First-principles data

Calculations on cubic CsAu (Pm-3m) ([111] axis strained uniaxially by -1.5%) with optB88-vdW yield a V/N of 37 Å3/atom. In experiments on unstrained CsAu (Pm-3m), the volume is 38.71 Å³/atom (diffraction).

Calculations on high quartz (SiO<sub>2</sub>) with PBE yield a structural energy difference relative to the I4/mmm form of -2.20 meV per atom.